How well do first-principles methods describe AgH4MoNS4 (I-4)?

### Lattice constant a
| source | value | notes |
|---|---|---|
| expt. | 7.96 Å | powder diffraction |
| HSE06+D3 | 7.931 Å | calculated |

### Lattice constant c
| source | value | notes |
|---|---|---|
| expt. | 5.802 Å | powder diffraction |
| HSE06+D3 | 5.804 Å | calculated |